Q: What does r²SCAN give for antimony on the tellurium site (site 2 of 5) in Pb2Se5Sn8Te5 (P1) (1 of 10 replaced)?
A: The substitutional energy is 0.7 eV.

Q: What does r2SCAN+D3(BJ)+SOC give for the (110) face of AlMoRh2 (P4/mmm) (9.9-Å-thick slab)?
A: The workfunction is 4.6 eV.

Q: What does HSE give for the (001) face of AuBaGa (P213) (6.9-Å-thick slab) (remark: doubtful: the gap is so narrow that the bands may be crossed or inverted)?
A: The calculated energy band gap is 0.1 eV.

Task: estimate the HSE03 result for Al4SnSiSe2 (I-4).
Answer: V/N 25 Å³ per atom

Task: estimate the r²SCAN result for Se substituting for Sb in Sr2CdAsSb (Cmc21) (1 in 6).
Answer: lattice parameter a 4.608 Å, b 17.11 Å, length of lattice vector c 7.971 Å, mean dopant–neighbour distance over the 8 closest atoms 3.288 Å and atomic volume change ΔΩ/Ω_0 -0.404 %

As measured, Mg2Si (Fm-3m) has a volume of 21.34 Å³/atom (diffraction).
Task: estimate the GGA-PBEsol result for cubic magnesium silicide.
Answer: V/N 21 Å³ per atom

Task: estimate the PET-MAD-S 1.6 (machine-learned potential) result for SnGe3C2 (P3m1).
Answer: G_VRH 64.78 GPa, polycrystalline Young's modulus (Hill) 161.0 GPa, elastic stiffness coefficient c11 188.7 GPa, elastic stiffness coefficient c12 61.30 GPa, elastic stiffness coefficient c13 49.36 GPa and elastic stiffness coefficient c33 245.0 GPa

Task: estimate the GGA-PBEsol result for the (001) surface of DyNiSi2 (Cmcm) (3.9 Å film) (remark: not the ground state).
Answer: specific surface energy 1.7 J m⁻²

Q: What does r²SCAN give for the (100) face of HfPtRuSi2 (I-4m2) (3.9-Å-thick slab) (remark: doubtful)?
A: The average DOS within approximately ±0.2 eV of the Fermi level is 0.360 states/eV per atom.

Q: What does r²SCAN give for Al substituting for Zn in Cd2ZnS2Se (Cm) (1 in 5)?
A: The lattice parameter a is 7.196 Å, the b is 12.27 Å, the length of lattice vector c is 4.113 Å, the mean dopant–neighbour distance over the 4 closest atoms is 2.348 Å and the atomic volume change ΔΩ/Ω_0 is 1.349 %.

Task: estimate the GGA-PBEsol result for the (110) face of germanium ditelluride (I-42d) (12.4-Å-thick slab).
Answer: E_vac − E_CBM 4.8 eV

Task: estimate the r2SCAN+SOC result for a neutral Zr interstitial in MgZr3Pt2PdIn2 (Cm) (27-atom cell).
Answer: average DOS within approximately ±0.4 eV of the Fermi level 0.487 states/eV per atom